DFT results

Formula  Symmetry  System  Method  Remark  Result  lab value
GeSi2  No. 141  -  LDA  -  average volume per atom 21 Å3/atom  -
Y2HfAs3  No. 164  -  PBEsol  -  elastic tensor component C33 158.4 GPa; elastic tensor component C44 86.33 GPa; direction-averaged Drude plasma frequency 3.927 eV; ω_p (basal plane) 4.282 eV; ħω_p,c 3.098 eV; (ρλ)_avg over directions 23.02 10⁻¹⁶ Ω m²  -
Ti2V3C4  No. 12  at 8 GPa  r²SCAN+D3(BJ)  -  average volume per atom 10 Å3/atom  -
NbWVC3  No. 8  -  r²SCAN+SOC  -  average volume per atom 10 Å3/atom  -
3R-MoS2  -  -  rVV10  -  lowest q = 0 optical phonon frequency ν_opt (minus sign if imaginary) 269.6 cm^-1; average κ_L at room temperature 54.35 W m⁻¹ K⁻¹; κ_L perpendicular to c at room temperature 79.57 W m⁻¹ K⁻¹; lattice contribution to the c-axis thermal conductivity at room temperature 3.918 W m⁻¹ K⁻¹; directionally averaged lattice thermal conductivity at room temperature without isotope scattering 63.61 W m⁻¹ K⁻¹  MoS2 (P63/mmc): thermal conductivity = 52 W/(m K) (298 K, few-layer), thermal conductivity = 110 W/(m K) (in the basal plane, 295 K, time-resolved magneto-optic Kerr effect); MoS2 (phase not stated): thermal conductivity = 4.75 W/(m K) (along c, 298 K, bulk, approximate value)
Ta2NbVN4  No. 99  -  PBEsol  not the ground state; doubtful  elastic tensor component C33 564.4 GPa; elastic tensor component C44 63.43 GPa; ν (Hill average) 0.331; longitudinal sound velocity v_l (polycrystalline) 6.625 km/s; transverse wave speed c_T in a polycrystalline solid 3.333 km/s; θ_D from the mean sound velocity 515.4 K  -
ScCo2In  No. 225  -  optB86b-vdW  -  formation energy -0.3 eV atom⁻¹  -
ordered Ga0.5Al0.5N  No. 156  -  HSE06+BSE  -  index of refraction n at a wavelength of 589 nm accounting for electron-hole attraction 2.329  -
ordered Ga0.5Al0.5As0.5Sb0.5  No. 160  +1.5% shear strain between [11-20] and [0001]  HSE06  -  theoretical direct gap E_g,dir 0.474 eV  -
ordered Cd0.25Hg0.75Te  No. 38  -  HSE06  -  formation energy -0.3 eV atom⁻¹  -
cubic perovskite BaFeO3  -  +1.2% biaxial strain in the (111) plane  r²SCAN-L  -  average volume per atom 12 Å3/atom  unstrained BaFeO3 (R3m): volume = 13.08 Å³/atom (293 K, diffraction)
NbOCl2Br  No. 12  -  r²SCAN+D3(BJ)  -  theoretical density 3.585 g/cc; average nearest-neighbour interatomic distance 2.219 Å; lattice constant a 13.09 Å; b-axis length 3.799 Å; lattice parameter c 11.30 Å; β (conventional cell) 121.1 deg  -
SrAgGaN  No. 129  -  r2SCAN  -  density of states N(E) averaged over approximately E_F ± 0.2 eV 0.250 states/eV per atom  -
ZrPd2P2  P-3m1  -  LDA  -  formation energy -0.9 eV atom⁻¹  -
Sc2PC  No. 166  on the lattice of Sc2PO  LDA  -  density of states N(E) averaged over approximately E_F ± 0.2 eV 0.546 states/eV per atom; average Fermi velocity 4.880 10⁵ m/s  -
ZrPt2Zn  No. 123  -  HSE06  -  elastic tensor component C13 146.1 GPa; elastic tensor component C33 296.8 GPa; elastic tensor component C44 60.06 GPa; ν (Hill average) 0.343; longitudinal sound velocity v_l (polycrystalline) 4.431 km/s; transverse wave speed c_T in a polycrystalline solid 2.164 km/s  -
VRuPtAu  No. 47  -  r2SCAN  doubtful  average nearest-neighbour interatomic distance 2.717 Å; average distance d_avg from Pt to the 12 nearest atoms 2.766 Å; average distance d_avg from Au to the 12 nearest atoms 2.766 Å  -
ordered Cd0.6Zn0.2Hg0.2Se0.8Te0.2  No. 8  -  Stillinger-Weber (force field)  -  bulk modulus K 54 GPa  -
NiAu3  No. 123  -4.5% biaxial strain in the (001) plane  EAM (force field)  -  strain energy E_s 21.70 meV atom⁻¹; ⟨σ_∥⟩ (tension positive) -5.713 GPa  -
Sr3HgF8  No. 221  -  r2SCAN  -  longitudinal sound velocity v_l (polycrystalline) 4.753 km/s; transverse wave speed c_T in a polycrystalline solid 2.359 km/s; θ_D from the mean sound velocity 314.4 K  -
CoRu7  No. 225  -  HSE06  -  average volume per atom 13 Å3/atom  -
Sn2PtSe6  No. 164  -  rVV10  -  elastic tensor component C44 10.62 GPa; ν (Hill average) 0.305  -
PdCuIn4  No. 123  -  r2SCAN  -  direction-averaged Drude plasma frequency 7.472 eV; ω_p (basal plane) 7.634 eV; ħω_p,c 7.138 eV; (ρλ)_avg over directions 10.59 10⁻¹⁶ Ω m²; product of resistivity and electron mean free path in the ab plane 10.17 10⁻¹⁶ Ω m²; bulk resistivity × MFP, c direction 11.52 10⁻¹⁶ Ω m²  -
Mn3Al2Sn  No. 164  -  r2SCAN  -  density of states N(E) averaged over approximately E_F ± 0.2 eV 0.579 states/eV per atom; spin polarisation near the Fermi level -58.23 %; maximum local spin moment 3.391 μ_B  -
ZnTl2Se4  No. 82  -  PBEsol  -  bulk modulus K 31 GPa  -
VPdGa  No. 189  -  optB86b-vdW+SOC  -  density of states N(E) averaged over approximately E_F ± 0.2 eV 1.172 states/eV per atom; maximum local spin moment 0.436 μ_B; largest absolute orbital contribution to an atom's magnetic moment 0.001 μ_B  -
NbRu7  No. 35  -  r2SCAN  -  electron-phonon coupling constant λ 0.600; electronic mean free path at room temperature 4.360 nm  -
LaGa4  No. 139  -  r2SCAN  -  bulk resistivity × MFP, c direction 38.47 10⁻¹⁶ Ω m²  -
KLi2Sb  No. 160  -  PET-OMat-S (machine-learned potential)  -  bulk modulus K 16 GPa  -
AlS  P63/mmc  -  r²SCAN+D3(BJ)  -  theoretical direct gap E_g,dir 2.727 eV  -
Hf3ZrC2N2  P4/mmm  -  r2SCAN  -  average volume per atom 12 Å3/atom  -
face-centered cubic Ru  -  -  PET-OMAD-S (machine-learned potential)  -  average volume per atom 13 Å3/atom  Ru (P63/mmc): volume = 13.55 Å³/atom (diffraction)